Simulation summary

hexagonal La2O3 in P-3m1 (+3% uniaxial strain along [11-20]) was studied in MACE-MPA-0 (machine-learned potential) (remark: without LO-TO splitting), where its maximum zone-center phonon frequency (no LO-TO splitting) equals 414 cm^-1. When unstrained La2O3 (P-3m1) is measured, the highest zone-centre phonon is 408 cm⁻¹ (single crystal, Raman spectroscopy).

Ca4SbNbS8 in C2/m was studied in PBE, where its density equals 3.011 g/cm³, its nearest-neighbor distance averaged over all atoms equals 2.570 Å, its lattice constant a equals 15.23 Å, its b equals 5.013 Å, its c equals 9.726 Å and its β (conventional cell) equals 110.3 degrees.

A sheet of CrOI was studied in HSE06 (remark: not the ground state), where its E_vac − E_CBM equals 3.84 eV.

Sr3ZrTi2O9 in P4/mmm ((110)-plane biaxial strain: +2%) was studied in MACE-MPA-0 (machine-learned potential), where its energy difference ΔE with respect to the unstrained lattice equals 10.09 meV atom⁻¹ and its direction-averaged in-plane stress σip (positive for tension) equals 5.946 GPa.

Within PBEsol, BaGa2As2 in P21/c (at 3 GPa) is found to have a lattice constant a of 7.274 Å, a b of 9.555 Å, a c of 7.550 Å, a density of 5.977 g/cm³, a nearest-neighbor distance averaged over all atoms of 2.629 Å and a minimum first-shell distance around As of 2.486 Å. Measurements on BaGa2As2 (P21/c) find a = 7.495 Å (single crystal, single-crystal X-ray diffraction, on the paper's own axes). Measurements on BaGa2As2 (phase not stated) at ambient pressure find a density of 5.53 g/cm³ (200 K, calculated from X-ray cell).

Within PBEsol, FeCoPt2 in Fm-3m (remark: not the ground state) is found to have a frequency of the lowest Γ-point optical mode (negative values denote imaginary frequencies) of 89.09 cm^-1.

Sc3GaO6 in R-3 was studied in vdW-DF-cx (remark: doubtful: it includes the strain energy of another functional's geometry), where its heat of formation equals -3.34 eV atom⁻¹.

A two-dimensional structure of HfTiN2Cl2 was studied in PBEsol (remark: doubtful), where its E_vac − E_CBM equals 5.49 eV.

Within r2SCAN, rocksalt SrO (external pressure of 4 GPa) is found to have a lattice constant a of 5.103 Å, a density of 5.181 g/cm³, a nearest-neighbor distance averaged over all atoms of 2.551 Å, a minimum first-shell distance around O of 2.551 Å, a longest O bond length in the first coordination shell of 2.551 Å and a relative volume change of -3.830 %. In the lab, SrO (Fm-3m) at ambient pressure shows a = 5.143 Å (diffraction) and a density of 4.9 g/cm³.

Within PBEsol, ordered In0.75Ga0.25As in R3m (remark: doubtful: it includes the strain energy of another functional's geometry) is found to have a heat of formation of -0.19 eV atom⁻¹.

Ag2ZnO2 in P21/c was studied in PBE, where its density equals 6.929 g/cm³, its nearest-neighbor distance averaged over all atoms equals 2.058 Å, its lattice constant a equals 8.379 Å, its b equals 5.773 Å, its c equals 6.206 Å and its β (conventional cell) equals 90.58 degrees.

ordered In0.5Al1.5O3 in Pm was studied in PBEsol, where its me* equals 0.50 m0.